DFT results

According to PBE0, BeP2O6 in C2 has a calculated Eg of 8.9 eV.
According to r2SCAN+rVV10, ordered CoTe₀.₅Se₀.₅ in Pmmn, No. 59 has a volume of 17 Å3/atom.
At the DFT-r2SCAN level, CsAu₃O₄ in C2/m, No. 12 shows a volume of 22 Å3/atom.
At the DFT-PBEsol level, Ba3(AsO4)2 in R-3m shows a density ρ of 5.69 g cm⁻³. Measurements on it find a density of 5.6 g/cm³ (trigonal).
According to DFT-r2SCAN, SrGeIrO₆ in P312, No. 149 (remark: the magnetic order is undecided) has a magnetization M of 0.0 μ_B/atom.
According to r2SCAN+U, NaVWCl6 in P312 has a volume of 26 Å3/atom.
According to DFT-r2SCAN, SiB₄O₈ in R3, No. 146 has a calculated Eg of 6.6 eV.
According to DFT-PBE, NaAlMoO₅ in C2/c, No. 15 has a magnetization M of 0.0 μ_B/atom.
According to DFT-HSE06, ruthenium diselenide in P2₁/m, No. 11 has a calculated smallest direct gap of 1.04 eV.
According to r2SCAN+rVV10, TlAl₃Te₅ in P2₁/m, No. 11 has a density ρ of 5.13 g cm⁻³, an energy above the convex hull of competing phases of 75 meV/atom and an energy of cohesion of 3.36 eV per atom.
At the r2SCAN+rVV10 level, CaS·2H2O in P4mm shows a magnetization M of 0.0 μ_B/atom.
According to r2SCANh, LaLuSe₃ in Cmcm, No. 63 has a calculated smallest direct gap of 1.81 eV, a density ρ of 6.84 g cm⁻³ and an energy above the convex hull of competing phases of -6 meV/atom.
At the DFT-r2SCAN level, orthorhombic calcium ferrate(IV) shows a maximum local magnetic moment of 3.44 μ_B, a μ0M of 0.00 T and a lowest energy among non-FM spin configurations, referenced to FM of -6 meV per magnetic atom. Experimentally, CaFeO3 (Pnma) has an ordered moment of 3.5 μB (for Fe, the larger of two Fe moments, in a spiral model, at 15 K, by neutron diffraction, on a powder).
According to r2SCAN+D4, B2H6 in C2/m has a density ρ of 0.63 g cm⁻³. In the lab, B2H6 (phase not stated) shows a density of 0.577 g/cm³ (90 K, solid diborane).
At the DFT-PBE level, Gd₃Re₂B₁₀ in P2/m, No. 10 shows a volume of 11 Å3/atom.
At the DFT-HSE06 level, NaBeAsO₄ in I4̄, No. 82 shows a calculated Eg of 6.5 eV.
According to DFT-r2SCAN, CuPdO2 in I4122 has a calculated Eg of 0.8 eV.
According to DD-r2SCANH, stishovite (silica) in P4₂/mnm, No. 136 has a DD-r²SCANH Eg(min. direct) − Eg(fundamental) of 0.00 eV.
At the DFT-PBE level, Ba3GeO in Pnma shows a magnetization M of 0.0 μ_B/atom.
According to r2SCAN+rVV10, stannous chloride in Amm2, No. 38 has a magnetization M of 0.0 μ_B/atom.
At the r2SCAN+rVV10 level, HfTa₃Te₆ in Cm, No. 8 shows a formation enthalpy of -0.5 eV per atom.
At the r2SCAN+rVV10 level, Gd₃CCl₄ in P3m1, No. 156 (remark: the magnetic order is undecided) shows a maximum local magnetic moment of 7.28 μ_B, a μ0M of 1.35 T, an absolute DOS spin polarization at EF of 100 % and a lowest energy among non-FM spin configurations, referenced to FM of 0.0 meV per magnetic atom.
At the DFT-r2SCAN level, inverse Heusler Fe₂CoGa shows a modulus of elasticity in shear of 58 GPa and a modulus of elasticity in tension of 156 GPa.
According to DFT-HSE06, LiMgAlH₆ in P3̄1c, No. 163 has a calculated smallest direct gap of 4.93 eV.